First-principles data

## TaN, (11-20) film, about 7 Å thick, with Nb for the outermost Ta
LDA results
work function: 4.28 eV

## ordered Sn₀.₅Si₀.₅O₂, (010) thin film, approximately 10 Å in thickness, {110}-oriented in the parent tetragonal frame, selenium in place of the outermost oxygen
PBE results
work function: 5.20 eV

## MgZr₂TiBi₂ in Immm, No. 71, (100) face, slab thickness = 6.3 Å
PBEsol results
work function: 3.83 eV

## GeSb₂Te₄ in R3̄m, No. 166, (101̄1) face, slab thickness = 11.0 Å
r2SCAN results
work function: 4.42 eV

## IrAl3 in C2/m, (010) surface, 8.7 Å film
LDA results
work function: 4.30 eV

## ordered Ga₀.₅Al₀.₅ in R3̄m, No. 166, (101̄0) face, slab thickness = 5.0 Å
PBE+D3 results
work function: 4.25 eV

## Si₂CGe in R3m, No. 160, (112̄0) face, slab thickness = 5.1 Å
LDA results
work function: 4.93 eV

## V3Ga in Cmmm, (010) surface, 8.3 Å film
r2SCAN+rVV10 results
work function: 4.67 eV

## CdI2-type TiTe₂, atomically thin sheet, 3-layer
vdW-DF-cx results
work function: 4.97 eV
experiment: TiTe2 (1T-CdI2 type, P-3m1): work function = 5.5 eV ((001) face, very-low-energy electron diffraction)

## AuIn₂ in Fm3̄m, No. 225, (110) face, slab thickness = 11.6 Å
PBEsol results
work function: 4.36 eV

## TiWO₄ in I4̄m2, No. 119, (100) face, slab thickness = 3.9 Å
r2SCAN+SOC results
work function: 3.98 eV

## Cu₃SbSe₄ in I4̄2m, No. 121, (100) face, slab thickness = 11.3 Å
PBEsol results
remark: doubtful: the cell's symmetry or starting geometry may have kept it from a lower structure
work function: 5.25 eV